DFT results

[PET-MAD-S 1.6 (machine-learned potential)] Hf2CSe MAX phase: formation enthalpy = -1.33 eV per atom
[HSE06 hybrid DFT] tetragonal lanthanum tin antimonide La4SnSb2 (I-42d), In_Sn defect, 1 in every 4 substituted: electronic density of states near the Fermi level (within about 0.4 eV) = 0.743 states/eV per atom
[DFT-LDA] tetragonal Ti6C2N(100) surface (P4_2/mnm), 9.9-Å-thick slab (remark: doubtful: it includes the strain energy of another functional's geometry): specific surface energy = 3.23 J/m2
[HISS] tetragonal niobium chromium silicide Nb4CrSi3(101) surface (I4/mcm), 4.4-Å-thick slab: work function φ = 4.20 eV
[r2SCAN meta-GGA] tetragonal ordered Cd0.5Hg0.5Se (I-42d), V_Cd (q = 0) defect, pure-element reservoirs, 32-atom supercell: energy of formation = 3.37 eV
[r2SCAN meta-GGA] Bi5SbS3Te6, V_S (q = 0) defect (site 2 of 3) in a sheet, pure-element reservoirs, 30-atom supercell (remark: doubtful: the cells may differ in a second way, such as a distortion that only some of them made, so their differences needn't come from the stated change): energy of formation = 1.43 eV
[r2SCAN meta-GGA] ScZrAl (I4mm), Ta substituting for Zr, 1 in 9: electronic density of states near the Fermi level (within about 0.4 eV) = 0.780 states/eV per atom
[optPBE-vdW] monoclinic SnSi4C2Ge3 (Cm), C_i (q = 0) defect, 30-atom host supercell: electronic density of states near the Fermi level (within about 0.4 eV) = 0.148 states/eV per atom
[optPBE-vdW] tetragonal cobalt hafnium silicide Co2HfSi2 (I4/mmm), Zr_Hf defect, 1 in every 5 substituted: electronic density of states near the Fermi level (within about 0.4 eV) = 0.559 states/eV per atom
[HSE06 hybrid DFT] trigonal Ga4In2As3Sb3 (P31m), Pb_In defect, 1 in every 6 substituted (remark: doubtful): net μ_spin per cell = 0.500 μ_B, maximum atom-resolved spin moment = 0.057 μ_B
[r2SCAN meta-GGA] BiAgCs2Br6 double perovskite: a-axis length = 11.34 Å; vs measured: a = 11.278 Å (cubic double perovskite, 300 K, neutron powder diffraction)
[SCAN+rVV10] orthorhombic In2BaS2Se2 (Cccm), As_S defect, 1 in every 8 substituted: net μ_spin per cell = 1 μ_B, maximum atom-resolved spin moment = 0.353 μ_B